First-principles data

Formula & Space group & Case & observed & Theory & Remark & Result \\
\hline
Ca$_2$IN & P6$_3$/mmc & pressurized to 0.5 GPa & - & HSE06 & - & computed band gap E$_g$ 3.4 eV \\
Sc2CuPd & Fm-3m & - & - & HSE06 & - & computed band gap E$_g$ 0.0 eV \\
CaPdO3 & P6322 & - & - & PBEsol & doubtful & electron band mass 2.07 m_e \\
tantalum disulphide & R-3m & - & TaS2 (Fmm2): volume 35.06 Å³/atom (diffraction) & vdW-DF2 & - & average volume per atom 22 A^3/atom \\
Ca$_2$SSe$_2$Sn & Imm2 & +2.25% biaxial (001) strain at constant perpendicular cell length & - & rSCAN & - & ΔE vs. the undeformed cell 9.561 meV atom⁻¹; mean in-plane stress σ$_∥$ (positive = tensile) 2.591 GPa \\
ordered Rb$_{0.5}$K$_{0.5}$Br & Fm-3m & - & - & PET-MAD-S 1.6 (machine-learned potential) & without LO-TO splitting & highest-frequency Γ mode without LO–TO splitting 88 cm^-1 \\
InGaAlN3 & Pmm2 & - & - & PBEsol+D3(BJ) & - & harmonic average of the effective mass of holes over crystal directions 0.832 m_e \\
BaSrZn2O2S2 & P3m1 & - & - & PBEsol & - & electron band mass 0.25 m_e \\
F$_6$Tl$_2$Zr & P-3m1 & pressurized to 2.5 GPa & - & HSE06 & - & computed band gap E$_g$ 5.9 eV \\
AsB$_4$N$_2$P & P3m1 & pressurized to 3 GPa & - & HSE06 & doubtful & computed smallest direct gap 0.650 eV \\
AlInN2 & P-4m2 & - & Al0.5In0.5N (alloy, wurtzite, P63mc): optical gap 2.56 eV (film, sputtered on sapphire, degenerate n-type 10^20-10^21 cm-3, Burstein-Moss shifted) & r2SCANh & - & computed band gap E$_g$ 2.2 eV \\
CaGa$_3$Zn & I-4m2 & - & - & LDA & without LO-TO splitting & highest-frequency Γ mode without LO–TO splitting 259 cm^-1 \\
C$_4$HfSiTi$_2$ & P3m1 & - & - & PET-OMat-S+D3(BJ) (machine-learned potential) & without LO-TO splitting & highest-frequency Γ mode without LO–TO splitting 812 cm^-1 \\
GaNiTi$_2$ & P4/mmm & at the lattice parameters of Sc$_2$NiGa & - & WC & - & net magnetic moment μ 0.3 μB/atom \\
hexagonal trilithium phosphide & P6$_3$/mmc & - & a = 4.27 Å (hP8), density 1.43 g/cm³ (hexagonal) & PBEsol & - & unit-cell parameter a 4.201 Å; length of lattice vector c 7.504 Å; mass per unit volume 1.500 g/cm^3; average distance d$_{avg}$ from P to the 11 nearest atoms 2.604 Å \\
NbPt2 & Fd-3m & - & - & HSE06 & - & electronic DOS in a window of about ±0.2 eV centered on the Fermi energy 1.042 states/eV per atom; Voigt–Reuss–Hill shear modulus 118.8 GPa; VRH Young's modulus 310.4 GPa; elastic stiffness constant C$_{11}$ 376.6 GPa; elastic stiffness constant C$_{12}$ 213.5 GPa; elastic stiffness constant C$_{44}$ 152.7 GPa \\
gamma-tellurium(IV) oxide & - & - & volume 15.23 Å³/atom (diffraction) & MACE-MPA-0 (machine-learned potential) & - & average volume per atom 17 A^3/atom \\
KRbNaBiF6 & F-43m & - & - & HSE06 & - & enthalpy of formation -2.7 eV/atom \\
CsLi2Sb & R-3m & - & - & r2SCAN & - & electron band mass 0.27 m_e \\
zinc monoxide & P6$_3$mc & - & ZnO (wurtzite, P63mc): band gap 3.2 eV & PBEsol+D3(BJ) & - & computed smallest direct gap 0.826 eV \\
CoNi$_2$Pd & R3m & +2.4% biaxial (0001) strain at constant perpendicular cell length & - & PET-OMat-S (machine-learned potential) & - & lowest zone-center optical phonon frequency (negative if imaginary) 73.18 cm^-1 \\
Cs3F2Br & P-3m1 & on the lattice of Cs3F2Cl & - & HISS & - & computed band gap E$_g$ 6.1 eV \\
CaI$_3$In & Cmcm & - & - & WC & doubtful: it includes the strain energy of another functional's geometry & enthalpy of formation -1.3 eV/atom \\
AuInTe$_2$ & P1 & - & - & r2SCAN & - & unit-cell parameter a 4.698 Å; b-axis lattice constant 7.432 Å; length of lattice vector c 7.594 Å; mass per unit volume 7.223 g/cm^3; nearest-neighbor distance averaged over all atoms 2.689 Å; smallest first-neighbour distance of indium 2.822 Å \\
Mn2Co3RuSn2 & Fmmm & - & - & MACE-MPA-0 (machine-learned potential) & - & average volume per atom 14 A^3/atom \\
LiOsPbTa & F-43m & - & - & PET-OMat-S (machine-learned potential) & - & Voigt–Reuss–Hill shear modulus 64.91 GPa; VRH Young's modulus 171.8 GPa; elastic stiffness constant C$_{11}$ 224.4 GPa; elastic stiffness constant C$_{12}$ 131.3 GPa; elastic stiffness constant C$_{44}$ 81.07 GPa; Poisson's ratio from the Hill-averaged bulk and shear moduli 0.324 \\
Al$_5$Nb & P6$_3$22 & - & - & PET-MAD-S 1.6 (machine-learned potential) & - & elastic stiffness constant C$_{44}$ 65.57 GPa; Poisson's ratio from the Hill-averaged bulk and shear moduli 0.299; polycrystalline longitudinal sound velocity 6.649 km s⁻¹; polycrystalline shear wave velocity 3.559 km s⁻¹; Debye temperature Θ$_D$ from the average sound velocity 470.0 K \\
zircon-type ZrSiO$_4$ & - & +2% biaxial (110) strain at constant perpendicular cell length & - & r2SCAN-L & - & ΔE vs. the undeformed cell 12.71 meV atom⁻¹; mean in-plane stress σ$_∥$ (positive = tensile) 9.623 GPa \\
Cs2RbRhF6 & R-3 & +1.5% shear strain between [11-20] and [0001] & - & PET-MAD-S 1.6 (machine-learned potential) & doubtful & ΔE vs. the undeformed cell 0.342 meV atom⁻¹; shear stress τ 0.385 GPa \\
TaB2 & Pmmn & - & TaB2 (P6/mmm): Debye temperature 452 K (calorimetric, low-temperature heat capacity) & BEEF-vdW & - & Debye temperature Θ$_D$ from the average sound velocity 586.1 K \\
Br$_2$ILa & R-3m & - & - & TASK & - & harmonic average of the effective mass of holes over crystal directions 1.559 m_e \\
F$_6$InZn & R-3 & - & - & r2SCAN & - & average volume per atom 13 A^3/atom \\